Formula  Space group  System  lab value  Functional  Remark  Calculated VBM–CBM gap [eV]
Ca<sub>16</sub>Al<sub>24</sub>Cr<sub>3</sub>O<sub>60</sub>(SO<sub>4</sub>)  I-4  -  -  HSE06  -  4.2
Ba<sub>2</sub>PbGeO<sub>5</sub>  P2<sub>1</sub>  -  -  G0W0 with spin-orbit coupling  -  4.3
PaTaO5  C2/c, no. 15  -  -  HSE06  -  4.4
β-CdP<sub>2</sub>  P4<sub>3</sub>2<sub>1</sub>2  -  band gap 2.02 eV (single crystal, 293 K)  HSE06  -  2.1
NaSb<sub>5</sub>O<sub>8</sub>  P-1  -  -  HSE06  -  3.7
Ca<sub>16</sub>CoSi<sub>7</sub>O<sub>32</sub>  P1  -  -  r2SCAN0  -  4.5
La<sub>6</sub>Ge<sub>3</sub>N<sub>2</sub>  I4/mmm  -  -  HSE06  -  0.0
Sr3Pd4Sb4  Immm  -  -  r2SCAN  -  0.0
AuInSe2  I-42m  -  -  HSE06  -  2.3
Ba<sub>3</sub>In<sub>2</sub>O<sub>5</sub>Cl<sub>2</sub>  I4/mmm  -  -  r2SCAN  -  2.2
In<sub>3</sub>AsP<sub>2</sub>  Cc  -  -  r2SCAN  -  0.7
CoSi26C27  F-43m  -  -  HSE06  -  0.0
Cs<sub>4</sub>SrBr<sub>6</sub>  R-3c  -  -  HSE06  -  5.6
MnGe<sub>2</sub>Se<sub>4</sub>  R-3m  -  -  HSE06  -  0.0
Ca6Sn2O  Fm-3m  -  -  QSGW  -  0.9
Ba<sub>3</sub>SiO<sub>5</sub>  I4/mcm  start: r²SCAN  -  GW (G₀W₀@r2SCAN)  -  5.7
ordered SrSe<sub>0.2</sub>S<sub>0.8</sub>  I4/mmm  -  -  HSE06  -  3.3
BiIn<sub>4</sub>Te<sub>3</sub>  I4/mmm  -  -  r2SCAN+rVV10  -  0.0
HfTi<sub>2</sub>O  Cmmm  -  -  r2SCAN+rVV10  -  0.0
Ag<sub>2</sub>BeGeSe<sub>4</sub>  I-4  -  -  DD-r2SCANH with spin-orbit coupling  -  1.8
Nd<sub>5</sub>Ir<sub>2</sub>  C2/c  -  -  r2SCAN  4f levels left out  0.0
Ca<sub>7</sub>MgGe<sub>16</sub>O<sub>40</sub>  P1  -  -  HSE06  -  4.6
LiAlTiO<sub>4</sub>  Imma  -  -  DD-r2SCANH  -  5.5
Ba<sub>2</sub>In<sub>5</sub>P<sub>5</sub>  Pnma  -  -  HSE06  -  0.9
TlBC<sub>4</sub>N<sub>4</sub>  I4<sub>1</sub>/a  start: r²SCAN  -  GW (G₀W₀@r2SCAN)  -  8.0
KNaO  P4/nmm  -  -  DD-r2SCANH  -  5.8
BaZn<sub>7</sub>O<sub>8</sub>  P3m1  -  -  HSE06  -  2.5
wurtzite CdS  P6<sub>3</sub>mc  -  band gap 2.42 eV (hexagonal)  HSE06+D3  -  2.3
MoMn<sub>2</sub>P<sub>12</sub>  C2/c  -  -  DD-r2SCANH with spin-orbit coupling  -  0.5
LiInO<sub>2</sub>  R-3m  -  LiInO2 (I41/amd): optical gap 4.0 eV (from a Tauc plot, at an unstated temperature, by diffuse reflectance, on a powder)  r2SCAN  -  3.0
Mg<sub>18</sub>Hg<sub>17</sub>ZnS<sub>36</sub>  C2  -  -  r2SCANh  -  2.1
Na2Au3Bi5  Cmc21  -  -  HSE06 with spin-orbit coupling  -  0.0